| Compound | Space group | Case | Functional | Result | expt. |
|---|---|---|---|---|---|
| Li2SnF4 | Immm, #71 | - | r²SCAN+rVV10 | atomic volume 13 Å³/atom | - |
| ZrSnS4 | P2/m, #10 | - | r²SCAN+rVV10 | net spin moment 0.0 Bohr magnetons per atom | - |
| CdSiP2 | Pna21, #33 | - | r²SCAN, of the electrons alone, at long wavelengths | optical anisotropy Δn 0.045; optical refractive index 3.080 | CdSiP2 (I-42d): size of the birefringence = 0.05 (at 1060 nm, optically negative), refractive index = 3.16 (at 1067 nm, in the basal plane, quoted index for the OPO signal beam) |
| BaCdGeS4 | I-4, #82 | - | DFT (r2SCAN) | net spin moment 0.0 Bohr magnetons per atom | - |
| Ba3SnS4 | R3m, #160 | - | r²SCAN+rVV10 | electron density-of-states effective mass 2.20 mₑ; minimum directional electron effective mass 0.75 mₑ; effective electron mass m_n* in the direction of largest mass 0.93 mₑ; vertical energy gap from the conduction band edge to the next band up 0.10 eV; m*_DOS,h 0.41 mₑ; m_h* along the lightest direction 0.36 mₑ | - |
| LuNiBC | P4/nmm | - | DFT (r2SCAN) | smallest principal value of the plasma frequency tensor 3.26 eV; intraband plasma frequency maximised over crystal directions 3.72 eV; r.m.s. velocity on the Fermi surface 5.42 10⁵ m/s; ρλ 24.1 10⁻¹⁶ Ω m²; best-axis resistivity scaling figure of merit ρ_0 × λ 20.1 10⁻¹⁶ Ω m²; ρλ figure of merit along the least favorable axis 26.8 10⁻¹⁶ Ω m² | - |
| MgHgPb | F-43m | - | r²SCAN, from the optical spectrum | Drude plasma energy ħω_p 4.71 eV | - |
| Ce2SbON | P42/mmc, #131 | temperature: 300 | DFT (r2SCAN) | r2SCAN BTE 4ph share of heat-carrying phonon scattering at room temperature 12 %; mean free path above which phonons carry half of the heat at room temperature (Boltzmann transport, r²SCAN) 24.1 nm | - |
| TlSr2AsTe4 | Cm, #8 | - | r²SCAN, of the electrons alone, at long wavelengths | optical anisotropy Δn 0.303; optical refractive index 3.276 | - |
| LaIrGa | I41md | - | DFT (r2SCAN) | net spin moment 0.0 Bohr magnetons per atom | - |
| Sr2TiGeO6 | P4/mmm, #123 | - | r²SCAN, of the electrons alone, at long wavelengths | optical refractive index 2.189; optical anisotropy Δn 0.024 | - |
| Ca5Sb2As6 | C2/m | - | DFT (r2SCAN) | net spin moment 0.0 Bohr magnetons per atom | - |
| LiBH4 | F-43m | - | hybrid DFT (HSE06) | calculated bandgap 7.5 eV | - |
| LaCoGe2 | Cmcm | element: Co | DFT (r2SCAN) | avg. screening shift (Co 2p3/2) -0.26 eV | - |
| BaPd2Cd4 | P42/mnm, #136 | - | DFT (r2SCAN) | mass density 8.37 g/cm^3; energy relative to competing phases -28 meV/atom; E_coh per atom 2.55 eV per atom; N(E_F) 0.31 per eV per atom | - |
| BaSb2Se4 | P21/c, #14 | - | DFT (r2SCAN) | ion-clamped dielectric constant 9.67 | - |